- AsCd2P3Sn2 [C2], substitutional Zn on the Cd site, 1 in 8: DFT (r2SCAN) lattice constant a 13.09 Å, lattice constant b 5.936 Å, lattice constant c 5.962 Å, mean distance from the doped site to its 4 nearest neighbours 2.450 Å, change in volume per atom -1.449 %
- BiSb3Se2Te4, sheet: DFT-PBE lattice constant a 4.247 Å, lattice constant b 7.368 Å, height between the outermost atoms 7.162 Å
- Mg2O4Zr [Imma]: DFT-PBEsol lattice constant a 6.047 Å, lattice constant b 6.306 Å, lattice constant c 8.653 Å
- Co3GePdSi3 [R3], substitutional Al on the Co site, 8.33% Al: DFT-PBEsol lattice constant a 6.436 Å, lattice constant c 8.058 Å, mean distance from the doped site to its 13 nearest neighbours 2.649 Å, change in volume per atom 2.287 %
- BiSbSeTe2 [R3m], substitutional As on the Se site, 14.3% As: PBE+D3(BJ) lattice constant a 4.232 Å, lattice constant c 29.65 Å, mean distance from the doped site to its 6 nearest neighbours 2.969 Å, change in volume per atom -0.151 %
- AgHf2LaO6 [Pmn21], substitutional N on the O site (site 3 of 4), 1 in 24: DFT-PBE lattice constant a 8.223 Å, lattice constant b 5.857 Å, lattice constant c 5.684 Å, mean distance from the doped site to its 2 nearest neighbours 2.156 Å, change in volume per atom 0.417 %
- Ag5HgSn2 [Pm], substitutional In on the Sn site (site 1 of 2), 1 in 8: DFT (r2SCAN) lattice constant a 5.346 Å, lattice constant b 4.824 Å, lattice constant c 6.080 Å, mean distance from the doped site to its 12 nearest neighbours 3.014 Å, change in volume per atom -0.425 %
- C4GeSi5 [Cm], substitutional N on the C site (site 4 of 4), 25% N: DFT (r2SCAN) lattice constant a 10.65 Å, lattice constant b 3.221 Å, lattice constant c 7.908 Å, mean distance from the doped site to its 4 nearest neighbours 1.922 Å, change in volume per atom -1.172 %
- Na2BaSnO4 [P-1]: DFT-PBEsol lattice constant a 3.356 Å, lattice constant b 5.867 Å, lattice constant c 6.582 Å, density 4.912 g/cm³, mean distance to the nearest neighbour 2.229 Å, mean distance from Na to its 5 nearest neighbours 2.408 Å
- Al8C3Si3 [P-1]: DFT-PBEsol lattice constant a 3.432 Å, lattice constant b 6.759 Å, lattice constant c 9.180 Å
- eta2-AlCu [C2/m]: DFT-PBEsol lattice constant a 11.96 Å, lattice constant b 4.056 Å, lattice constant c 6.833 Å, density 5.524 g/cm³, mean distance to the nearest neighbour 2.444 Å, β of the conventional cell 124.8 ° [experimental value: density = 5.31 g/cm³ (η)]
- half-Heusler NiSbY: DFT-PBE lattice constant a 6.363 Å, density 6.944 g/cm³, mean distance to the nearest neighbour 2.755 Å, mean distance from Ni to its 8 nearest neighbours 2.755 Å [experimental value: a = 6.312 Å (diffraction)]
- AsPTa [C2/m]: DFT (r2SCAN) lattice constant a 9.161 Å, lattice constant b 3.376 Å, lattice constant c 7.618 Å
- PdSSe [Pca21]: rev-vdW-DF2 lattice constant a 5.681 Å, lattice constant c 5.773 Å
- Ge3N8Sn3 [Pm]: DFT (LDA) lattice constant a 8.334 Å, lattice constant b 3.228 Å, lattice constant c 8.391 Å
- MgC4H4O4 [C2]: DFT-PBEsol lattice constant a 7.825 Å, lattice constant b 6.094 Å, lattice constant c 6.336 Å
- AsGaIn2P2 [P3m1], substitutional Si on the As site (next to 3 Ga and 1 In), 25% Si: DFT-PBEsol lattice constant a 4.073 Å, lattice constant c 20.38 Å, mean distance from the doped site to its 4 nearest neighbours 2.507 Å, change in volume per atom -0.408 %
- N6Sc5Y [P2/m]: DFT (r2SCAN) lattice constant a 5.612 Å, lattice constant b 3.238 Å, lattice constant c 7.931 Å, density 4.582 g/cm³, mean distance to the nearest neighbour 2.258 Å, β of the conventional cell 90.02 °
- AgAl [Pm], substitutional Zn on the Ag site (site 3 of 4), under +1.5% of biaxial strain in the (001) plane, 6.25% Zn: DFT-PBEsol lattice constant a 5.660 Å, lattice constant b 2.981 Å, lattice constant c 7.836 Å, mean distance from the doped site to its 12 nearest neighbours 2.841 Å, change in volume per atom 0.484 %
- CGe2O2 [I-4m2], substitutional Cl on the O site, under -0.5% of biaxial strain in the (001) plane (on the ordered crystal's own axes), 1 in 10: PBE+D3(BJ) lattice constant a 3.115 Å, lattice constant c 13.96 Å, mean distance from the doped site to its 2 nearest neighbours 2.329 Å, change in volume per atom 10.71 %
- Cu2LaSi2 [I4/mmm], substitutional Ge on the Si site, 1 in 10: DFT (r2SCAN) lattice constant a 4.162 Å, lattice constant c 9.890 Å, mean distance from the doped site to its 5 nearest neighbours 2.502 Å, change in volume per atom 0.608 %
- CdHgSSe [R3m]: DFT-PBEsol lattice constant a 4.235 Å, lattice constant c 20.71 Å, density 6.566 g/cm³, mean distance to the nearest neighbour 2.560 Å, shortest distance between two atoms 2.526 Å
- diamond-cubic germanium: DFT-PBEsol lattice constant a 5.672 Å, density 5.287 g/cm³, mean distance to the nearest neighbour 2.456 Å, mean distance from Ge to its 4 nearest neighbours 2.456 Å [experimental value: a = 5.657 Å (single crystal, p-type, net acceptors 3e16 cm-3), density = 5.33 g/cm³ (300 K)]
- HfSnS4 [P3m1], Sb substituting for Sn, 11.1% Sb: PBE+D3(BJ) lattice constant a 3.637 Å, lattice constant c 11.67 Å, mean distance from the doped site to its 6 nearest neighbours 2.613 Å, change in volume per atom 0.101 %
- GaSSeTl [P-6m2]: rVV10 lattice constant a 3.940 Å, lattice constant c 16.16 Å
- Co3NiSi8 [Cmmm]: DFT-PBE lattice constant a 7.602 Å, lattice constant b 10.74 Å, lattice constant c 3.790 Å
- HfSe6TiZr, sheet: DFT-PBEsol lattice constant a 6.307 Å, height between the outermost atoms 3.140 Å
- AlGaInN3 [P3m1], substitutional Ge on the Ga site (site 2 of 2), 25% Ge: DFT-PBEsol lattice constant a 3.276 Å, lattice constant c 16.11 Å, mean distance from the doped site to its 4 nearest neighbours 1.959 Å, change in volume per atom 0.828 %
- SnSi2Ge3 [P3m1]: DFT (r2SCAN) lattice constant a 4.054 Å, lattice constant c 9.976 Å
- MoS8W3 [Pmm2]: r²SCAN+D3(BJ) lattice constant a 3.169 Å, lattice constant b 12.38 Å, lattice constant c 5.490 Å
- CdCo2Si [P4/mmm]: DFT-PBE lattice constant a 2.775 Å, lattice constant c 6.632 Å, density 8.400 g/cm³, mean distance to the nearest neighbour 2.459 Å, shortest distance between two atoms 2.354 Å
- As3In5Sb2 [I-4m2]: DFT-PBEsol lattice constant a 4.437 Å, lattice constant c 31.14 Å, density 5.646 g/cm³, mean distance to the nearest neighbour 2.699 Å, shortest distance between two atoms 2.659 Å